1. TeO2 (space group Fdd2): HSE06 hybrid DFT computed smallest direct gap 5.208 eV; vs experiment: TeO2 (alpha-TeO2 (paratellurite), P41212): smallest direct gap 3.79 eV (powder, diffuse reflectance spectroscopy)
2. zinc-blende MgSe (space group F-43m), +1.5% biaxial strain in the (111) plane: HSE06 hybrid DFT computed smallest direct gap 3.443 eV, strain energy Es 3.211 meV/atom, mean in-plane stress σ∥ (positive = tensile) 1.334 GPa; vs experiment: unstrained MgSe (zincblende, F-43m): band gap 4.0 eV
3. Mg3LiSc8 (space group No. 8): SevenNet-l3i5 (machine-learned potential) V/N 23.8 A^3/atom
4. AlHf2Si2 (space group No. 71): WC (remark: doubtful: it includes the strain energy of another functional's geometry) ΔHf -0.68 eV per atom
5. IrAlLi2O4 (space group No. 10): GGA-PBEsol ΘD (elastic) 506.0 K
6. cubic InP (space group No. 216): GGA-PBEsol aggregate compressional wave velocity VP 4.768 km s⁻¹, shear sound speed (polycrystalline) 2.587 km s⁻¹, ΘD (elastic) 292.3 K; vs experiment: longitudinal speed of sound 5.16 km/s, transverse speed of sound 3.1 km/s, Debye temperature 425 K
7. AlGa4AgS8 (space group No. 111): r2SCAN+SOC electron effective mass m* 0.26 m_0
8. CsSiS3 (space group No. 2), uniaxially strained by -0.75% along [100]: r2SCAN meta-GGA total (electronic + ionic) dielectric constant 7.7
9. WFr2OCl5 (space group No. 107): HSE06 hybrid DFT DOS near EF (about ±0.2 eV) 0.507 states/eV per atom
10. A15 SnTa3, -2.4% isotropic strain within the (001) plane: HSE06 hybrid DFT DOS near EF (about ±0.2 eV) 0.751 states/eV per atom, strain energy Es 28.22 meV/atom, mean in-plane stress σ∥ (positive = tensile) -10.13 GPa
11. In4MgAgLa (space group No. 123): HSE12s DOS near EF (about ±0.2 eV) 0.391 states/eV per atom
12. Cu2RuCa (space group No. 160): GGA-PBEsol V/N 18.4 A^3/atom
13. AlIr2ZrY (space group No. 22): GGA-PBEsol DOS near EF (about ±0.4 eV) 0.697 states/eV per atom
14. Zn2Ca2Eu (space group No. 65): HISS computed E_gap 0.00 eV
15. InYS2 (space group No. 166): GGA-PBEsol lowest zone-center optical phonon frequency (negative if imaginary) 45.53 1/cm, average electronic part of the relative permittivity 8.894, average linear thermal expansion coefficient at 300 K 21.23 10⁻⁶/K, α⊥c(300 K) 12.09 10⁻⁶/K, linear thermal expansivity along c at 300 K 39.51 10⁻⁶/K, Grüneisen parameter at 300 K 1.912
16. Ta2Al (space group P63/mmc): LAK V/N 17.5 A^3/atom
17. CuKCs4O2S (space group No. 123): MACE-MPA-0+D3(BJ) (machine-learned potential) (remark: without LO-TO splitting) highest-frequency Γ mode without LO–TO splitting 623 1/cm
18. HfGe2 (space group Cmcm): rev-vdW-DF2 computed E_gap 0.00 eV; vs experiment: band gap 0 eV (a metal, no gap)
19. 15R-SiC (space group R3m), +1.6% biaxial strain in the (11-20) plane: vdW-DF-C09 V/N 10.8 A^3/atom; vs experiment: unstrained SiC (P3m1): volume 10.33 Å³/atom (diffraction)
20. alpha-Ti (space group P63/mmc): HISS DOS near EF (about ±0.2 eV) 0.508 states/eV per atom, Fermi-surface average of vF 4.546 10⁵ m/s
21. GaIn5N6 (space group No. 21): PET-MAD-S 1.6 (machine-learned potential) ΘD (elastic) 405.6 K
22. CdI2-type SiS2: MACE-MPA-0+D3(BJ) (machine-learned potential) lowest zone-center optical phonon frequency (negative if imaginary) 230.2 1/cm
23. Cd4SnSe2Te3 (space group No. 160): GGA-PBEsol V/N 25.7 A^3/atom
24. HgCd2MgTe4 (space group No. 111), under an applied pressure of 1 GPa: r2SCAN+D3(BJ) V/N 33.5 A^3/atom